compound & space group & system & experimental value & method & remark & result \\
\hline
HfCa₆S₈ & No. 225 & - & - & GGA-PBEsol & - & hole conductivity effective mass (directional harmonic mean) 0.601 mₑ; G_Hill 36.67 GPa; E_VRH 89.96 GPa; elastic constant C11 119.5 GPa; elastic constant C12 22.49 GPa; elastic constant C44 30.37 GPa \\
Zr2Co2Cu & Immm & - & - & EAM (force field) & - & frequency of the lowest Γ-point optical mode (negative values denote imaginary frequencies) 55.96 cm^-1 \\
Ca₃Sr₃GeO₈ & No. 12 & (001) in-plane biaxial strain of -1.5% & - & rigid-ion Morse (force field) & - & V/N 15.1 Å^3/atom \\
IrTi₂Si₂ & No. 71 & - & - & r²SCAN & - & V/N 14.7 Å^3/atom \\
AlPSnS & P3m1 & - & - & optB88-vdW & - & frequency of the lowest Γ-point optical mode (negative values denote imaginary frequencies) 71.56 cm^-1 \\
Mo₂TaTi₂ & No. 166 & - & - & MS0 & doubtful: it includes the strain energy of another functional's geometry & heat of formation -0.14 eV atom⁻¹ \\
Sc₄CaSrO₈ & No. 216 & - & - & rigid-ion Morse (force field) & - & V/N 14.0 Å^3/atom \\
AlIn₂NSb₂ & No. 156 & 6 GPa & - & LDA & - & calculated band-gap energy 0.00 eV \\
RaMgPH & P3m1 & -0.5% biaxial strain in the (0001) plane & - & r²SCAN & without LO-TO splitting & ω_max(Γ) 1043 cm^-1 \\
TaMo₂TiSi₄ & No. 25 & +3% [010] uniaxial strain & - & HISS & - & V/N 14.7 Å^3/atom \\
Zn₃Sr₂Ge & No. 166 & - & - & GGA-PBEsol & - & frequency of the lowest Γ-point optical mode (negative values denote imaginary frequencies) 84.72 cm^-1; basal-plane resistivity due to electron-phonon scattering at 300 K 44.33 μΩ cm; ρph(300 K) along c 27.04 μΩ cm; electron-phonon coupling constant λ 0.802; 300 K electron mean free path 3.494 nm \\
ordered Sc₀.₅In₀.₅N & No. 115 & +0.75% [001] uniaxial strain & - & r²SCAN & - & V/N 15.1 Å^3/atom \\
Ti6SiAs & Pm-3 & - & - & PET-MAD-S 1.6 (machine-learned potential) & - & bulk modulus 114 GPa \\
VHf₃P₄ & No. 156 & - & - & WC & - & V/N 16.6 Å^3/atom \\
Mn₂P & No. 140 & - & Mn2P (P-62m): volume = 12.26 Å³/atom (diffraction) & r²SCAN & - & V/N 10.6 Å^3/atom \\
Pd2In3 & P-3m1 & - & - & GGA-PBEsol & - & V/N 19.6 Å^3/atom \\
GaScSr & No. 129 & - & - & r²SCAN & - & highest Γ-point phonon frequency of the simulation cell 250.1 cm^-1 \\
ZrTe2S & P21/m & on the lattice of TiTe2S & - & rVV10 & - & frequency of the lowest Γ-point optical mode (negative values denote imaginary frequencies) 57.83 cm^-1 \\
Ruddlesden–Popper Sr3Ti2O7 & I4/mmm & -0.8% biaxial strain in the (001) plane & - & r2SCAN+D3(BJ)-ATM & - & E_strain 1.696 meV atom⁻¹; average in-plane stress (tensile positive) -2.698 GPa \\
In5GaP5Bi & Pmm2 & - & - & GGA-PBEsol & - & bulk modulus 61 GPa \\
Cu₄AuZr & No. 216 & - & - & GGA-PBEsol & - & electronic density of states near the Fermi level (within about 0.2 eV) 0.560 states/eV per atom \\
Tl₂Cu₂Se₃S & No. 5 & 4 GPa & - & r²SCAN & - & V/N 23.3 Å^3/atom \\
NiTi₃N & No. 63 & - & - & GGA-PBEsol & - & elastic Debye temperature θD 596.7 K \\
HZnOF & No. 62 & shear strain of +1.5% between the [100] and [010] directions & - & GGA-PBEsol & - & E_strain 0.200 meV atom⁻¹; shearing stress 0.455 GPa \\